Calculated properties

When Au4CuPd2 (No. 12) is calculated with r2SCAN, the average imaginary part of the interband relative permittivity (800–2500 nm) is 20. When InPd2Mg2 (No. 166) is calculated with r2SCAN, the ε2 at 0.5 eV excluding the intraband (Drude) term is 19, the ε2 at 0.75 eV excluding the intraband (Drude) term is 12, the ε2 at 1 eV excluding the intraband (Drude) term is 13, the ε2 at 1.25 eV excluding the intraband (Drude) term is 14, the ε2 at 1.5 eV excluding the intraband (Drude) term is 10 and the ε2 at 2 eV excluding the intraband (Drude) term is 5.4. We ran r2SCAN on MgEuSi (No. 62) and found that its stiffness matrix element C11 is 99.3 GPa, its stiffness matrix element C12 is 24.7 GPa, its stiffness matrix element C13 is 27.6 GPa, its stiffness matrix element C22 is 101 GPa, its stiffness matrix element C23 is 40.4 GPa and its stiffness matrix element C33 is 69.7 GPa. When SnBr4 (No. 14) is calculated with r2SCAN+rVV10, the me* along [101] is 0.64 m_e, the me* along [10−1] is 0.90 m_e and the electron effective mass along b is 0.94 m_e. We ran r2SCAN on SnO2 (I4/m) and found that its hull distance is 107 meV atom⁻¹, its atomization energy per atom is 4.74 eV atom⁻¹, its mass density is 5.53 g cm⁻³ and its formation energy per atom including spin-orbit coupling is -1.754 eV atom⁻¹. In experiments on SnO2 (P42/mnm), the cohesive energy is 1381.1 kJ/mol (atomisation enthalpy at 298 K). In experiments on SnO2 (cassiterite, P42/mnm), the density is 6.99 g/cm³ (pure material). In experiments on SnO2 (rutile, P42/mnm), the formation enthalpy is -138.8 kcal/mol. When PtRh6Fe5 (No. 65) is calculated with r2SCAN, the plasma frequency is 4.44 eV, the vF,rms is 4.45 ×10⁵ m/s, the figure of merit ρ0λ is 15.1 ×10⁻¹⁶ Ω m², the minimum unscreened plasma frequency is 4.40 eV, the maximum Drude plasma frequency is 4.50 eV and the ρλ product along the best axis is 14.1 ×10⁻¹⁶ Ω m². We ran r2SCAN on AlN (No. 136) and found that its G is 109 GPa, its Young's modulus is 276 GPa, its Poisson coefficient is 0.27, its mass density is 3.14 g cm⁻³, its bulk modulus B is 197 GPa and its universal elastic anisotropy index is 0.35. As measured, AlN (P63mc) has a shear modulus of 126 GPa (ceramic, hot-pressed), a Young's modulus of 320 GPa (295 K, ultrasonic pulse-echo overlap) and a Poisson's ratio of 0.25 (ceramic, 298 K). As measured, AlN (hexagonal, P63mc) has a bulk modulus of 207.9 GPa. As measured, AlN (phase not stated) has a density of 3.26 g/cm³ (298 K, hexagonal). We ran r2SCAN on InPt3Ca3 (No. 63) and found that its ε2 at 3 eV excluding the intraband (Drude) term is 7.9 and its ε2 at 5 eV excluding the intraband (Drude) term is 5.9.